Calculated properties

## S9SeSn5 [Cm], nanosheet, N = 2 layers
PBE+D3(BJ) results
remark: doubtful
ionization potential: 6.40 eV

## wurtzite MgTe, V_Mg^0, tellurium-rich, 36 atoms/cell
r2SCAN results
formation energy: 2.35 eV

## L10 PdPt
EAM (force field) results
shear modulus (Hill average): 63.98 GPa
Young's modulus (Hill average): 177.8 GPa
energy of mixing from Pd and Pt in the Fm-3m structure: 12.12 meV/atom
Poisson's ratio (Hill average): 0.390
longitudinal speed of sound in a polycrystal: 4.566 km/s
transverse speed of sound in a polycrystal: 1.941 km/s

## Mn2Fe3 [Immm], (001) surface, 18.8 Å film
PET-OMat-S (machine-learned potential) results
surface energy: 2.73 J/m2

## wurtzite CdTe [P63mc], (10-10) surface, 4.0 Å film
HSE06@PBE results
calculated smallest direct gap: 2.360 eV
measured: CdTe (P63mc): band gap 1.47 eV (film, UV-Vis absorption)

## B1 OZn
PBEsol results
volume: 9.7 Å³/atom
measured: OZn (P63mc): volume 11.80 Å³/atom (diffraction)

## (100)-oriented BeCdP4Sn2 surface [I-4], d_slab = 5.7 Å
PBE+D3 results
remark: doubtful: it includes the strain energy of another functional's geometry
surface energy: 0.91 J/m2

## InSe [R3m]
PBE results
calculated smallest direct gap: 0.325 eV
measured: smallest direct gap 1.35 eV (rhombohedral)